First-principles data

Crystal	Space group	System	Method	Remark	Result	measured
VO2(R)	-	(100) slab, thickness t = 4.6 Å	LDA	doubtful	near-Fermi-level density of states (DOS, window half-width ≈ 0.2 eV) 0.973 states/eV per atom	-
monoclinic Al2 Co1 Ni1	No. 10	substitutional palladium on the nickel site, sublattice concentration 1/8	r2SCAN	-	near-Fermi-level density of states (DOS, window half-width ≈ 0.4 eV) 0.534 states/eV per atom; spin polarisation in the vicinity of the Fermi level -32.85 %; net spin magnetic moment per cell 8.061 μB; max. atomic spin moment m_s 1.092 μB	-
rhombohedral ordered Hf0.6Zr0.4N	No. 166	neutral missing zirconium atom, supercell of 30 atoms	PBE	-	average nearest-neighbor outward relaxation at the defect site 0.074 Å; maximum host-atom displacement 0.092 Å	-
CsRbPdBr3Cl3	C2	-	PBEsol	-	volume 29.7 Å³/atom	-
monoclinic ordered TiSi0.5Ge0.5	No. 12	substitutional arsenic on the silicon site, As doping level: 25%	PBE	-	near-Fermi-level density of states (DOS, window half-width ≈ 0.4 eV) 0.616 states/eV per atom	-
AlGa3N4	P1	-	r2SCAN	-	volume 11.2 Å³/atom	-
rhombohedral Cu1 Se2 Zn1(11-20) surface	No. 160	thickness t = 3.9 Å	PBEsol	-	average nearest-neighbor distance 2.306 Å; vertical distance between the film's topmost and bottommost nuclei 2.603 Å; closest atom–atom distance 2.277 Å	-
AlPO4	I-4	Si substituting for Al, 1 in 5	PBE	-	calculated largest energy gap near the Fermi level 5.599 eV; calculated energy of the lowest unoccupied state relative to the highest occupied state 0.000 eV	undoped AlPO4 (phase not stated): optical gap = 8.1 eV
trigonal C1 Hf1 N2 Ti2	No. 164	substitutional zirconium on the titanium site, sublattice concentration 1/8	WC	-	near-Fermi-level density of states (DOS, window half-width ≈ 0.4 eV) 0.321 states/eV per atom	-
rhombohedral Ga1 In1 Li3(11-20) surface	No. 160	thickness t = 6.9 Å	PBEsol	-	electron work function 3.92 eV	-
zinc-blende Si0.5Ge0.5	No. 216	substitutional indium on the silicon site, sublattice concentration 1/27	LDA	doubtful: it includes the strain energy of another functional's geometry	substitution energy 0.82 eV	-
spinel Na2MoO4	-	substitutional niobium on the molybdenum site, sublattice concentration 1/4	r2SCAN	-	a 9.099 Å; average distance from the impurity site to the 4 nearest atoms 1.854 Å; relative change in volume per atom 1.067 %	-
rhombohedral CdSnO3	-	-	MACE-MPA-0 (machine-learned potential)	-	volume 13.5 Å³/atom	-
MoReS4	Pm	sheet, 2 layers	LDA+SOC	-	electron work function 4.71 eV	-
trigonal ordered W0.5Mo0.5STe	No. 156	substitutional vanadium on the tungsten site, sublattice concentration 1/4	rev-vdW-DF2	-	substitution energy -0.65 eV	-
cubic Co1 Ru2 Sn1(110) surface	No. 225	thickness t = 4.4 Å	SevenNet-l3i5 (machine-learned potential)	-	surface energy γ 1.46 J m-2	-
ZrTiN2	R-3m	W substituting for Ti, 1 in 7	r2SCAN	-	substitution energy 3.65 eV	-
C	-	B substituting for C in a sheet, 1 in 32	RPBE	-	electron work function 4.94 eV	-
trigonal N2 Si1 Zn1(11-20) surface	No. 156	thickness t = 6.1 Å	HSEsol	-	calculated band gap 2.56 eV	-
TaNbW12	Cmmm	-	GFN1-xTB (tight binding)	-	G_Hill 143.1 GPa; E_Hill 370.3 GPa; max. Γ phonon freq. (computed cell) 259.7 cm-1; mixing energy relative to TaW6 and NbW6 in the I4/mmm structure -44.39 meV atom⁻¹	-
monoclinic Cu2GeS3	No. 9	-	r2SCAN	-	calculated band gap 0.35 eV	band gap = 1.59 eV (exciton photoluminescence)
ZnSnN2	Pca21	(100) surface, 11.8 Å film	r2SCAN	doubtful: the gap is so narrow that the bands may be crossed or inverted	calculated band gap 0.13 eV	-
rhombohedral In2 N1 P1(11-20) surface	No. 160	thickness t = 3.8 Å	LDA	-	ionization potential 5.52 eV	-
monoclinic Cl8 Ta1 Y1	No. 3	-	LDA	-	volume 25.2 Å³/atom	-
wurtzite GaP(11-20) surface	No. 186	thickness t = 9.7 Å	PBE	-	CBM depth below vacuum 3.87 eV	GaP (F-43m): electron affinity = 3.7 eV
S-phase MgCuAl2	-	substitutional iron on the copper site, sublattice concentration 1/8	MACE-MPA-0 (machine-learned potential)	-	substitution energy 0.15 eV	-
hexagonal Al1 Ga2 N3	No. 186	neutral missing gallium atom (site 2 of 2), supercell of 36 atoms	HSE06@PBE	-	calculated largest energy gap near the Fermi level 1.389 eV; calculated energy of the lowest unoccupied state relative to the highest occupied state 0.691 eV; net spin magnetic moment per cell 3 μB; max. atomic spin moment m_s 0.268 μB	Al1 Ga2 N3 (alloy, P63mc): band gap = 4.09 eV (film, photoluminescence peak)
cubic B6 La1	No. 221	neutral missing boron atom, supercell of 28 atoms	r2SCAN	-	near-Fermi-level density of states (DOS, window half-width ≈ 0.4 eV) 0.162 states/eV per atom	-
rhombohedral C2 Ta1 Ti1(10-10) surface	No. 166	thickness t = 5.4 Å	LDA	-	electron work function 4.14 eV	-
Ge3Sn3N8	Pm	-	PBEsol+D3	doubtful	hole effective mass (harmonic mean over directions) 0.980 mₑ	-
tetragonal Cd2 Hg1 Se1 Te2(100) surface	No. 119	thickness t = 9.2 Å	PBE	-	surface energy γ 0.17 J m-2	-
SrGeMoO6	P312	-	PET-OMat-S (machine-learned potential)	-	lowest zone-center optical phonon frequency (negative if imaginary) 67.69 cm-1	-